Calculated properties

* Rb₂SiP₂ [No. 72]: DFT (PBEsol) static permittivity 10
* ZrGeO₄ [No. 31]: PET-OMat-S (machine-learned potential) bulk modulus 197 GPa [experimental value: ZrGeO4 (I41/a): bulk modulus = 238 GPa (high-pressure angle-dispersive powder X-ray diffraction)]
* Pt₂Ru [No. 139]: DFT (PBEsol) resistivity times mean free path, ρλ (in the basal plane) 4.093 10⁻¹⁶ Ω m², resistivity times mean free path, ρλ (along c) 6.182 10⁻¹⁶ Ω m²
* Rh2CuAl [Fm-3m]: DFT (PBEsol) lowest optical phonon at the zone centre (negative if imaginary) 182.1 cm⁻¹
* SnSrBa₂O [No. 123]: DFT (PBEsol) lowest optical phonon at the zone centre (negative if imaginary) 50.48 cm⁻¹
* HgLiI₃ [No. 12]: HSE06+D3(BJ) (remark: without LO-TO splitting) top optical phonon 265 cm⁻¹
* Si4GeSn3 [P-43m]: PET-OMat-S (machine-learned potential) (remark: without LO-TO splitting) top optical phonon 349 cm⁻¹
* Ta3Mo3Ge2Si [P-62m]: DFT (PBEsol) bulk modulus 237 GPa
* CsGaSe2 [C2/c], at 1.5 GPa: DFT (PBEsol) static permittivity 8
* ZnIrBa₂N [No. 123]: DFT (PBEsol) bulk modulus 66 GPa
* Co₄WMoTi₆ [No. 139]: HSE06 hybrid DFT density of states within about 0.4 eV of the Fermi level 0.569 states/eV per atom
* YSi₂TaS₈ [No. 119]: DFT (PBEsol) computed smallest direct gap 1.137 eV
* InAl₈ [No. 139]: mBEEF (remark: doubtful) density of states within about 0.2 eV of the Fermi level 0.381 states/eV per atom
* GaRbPH [No. 186]: r2SCAN meta-GGA (remark: without LO-TO splitting) top optical phonon 1708 cm⁻¹
* LaPtGe₂Al [No. 107]: AM05 density of states within about 0.2 eV of the Fermi level 0.374 states/eV per atom
* Pt3Zn [Cmmm]: r²SCAN+SOC volume 15 Å³ per atom [experimental value: Pt3Zn (Pm-3m): volume = 14.75 Å³/atom (diffraction)]
* Al₇Cu [No. 225]: PET-OMat-S (machine-learned potential) volume 16 Å³ per atom
* Te₂AsPCl₂ [No. 6]: GLLB-SC computed band gap 1.5 eV
* MgB2C2 [Pnnm]: SOGGA energy of formation -0.1 eV per atom
* PdPtSi [No. 216]: r2SCAN meta-GGA volume 15 Å³ per atom
* Au₂Ba₄AsP [No. 10]: PET-MAD-S 1.6+D3(BJ) (machine-learned potential) shear modulus (Hill average) 17.96 GPa, Young's modulus (Hill average) 45.44 GPa, Poisson's ratio (Hill average) 0.265, longitudinal speed of sound in a polycrystal 3.053 km/s, transverse speed of sound in a polycrystal 1.726 km/s, elastic Debye temperature 172.9 K
* Nb4Mn [I4/m], +3% biaxial strain in the (001) plane: r2SCAN meta-GGA lattice constant a 7.433 Å, lattice constant c 3.086 Å, density 8.310 g/cm³, mean distance to the nearest neighbour 2.720 Å, shortest distance from Nb to its first shell of neighbours 2.720 Å, longest distance from Nb to its first shell of neighbours 3.455 Å
* ordered GaAs₀.₂₅P₀.₇₅ [No. 121]: r2SCAN meta-GGA volume 21 Å³ per atom
* SnZn₂GeAs₄ [No. 82]: HLE16 computed smallest direct gap 0.429 eV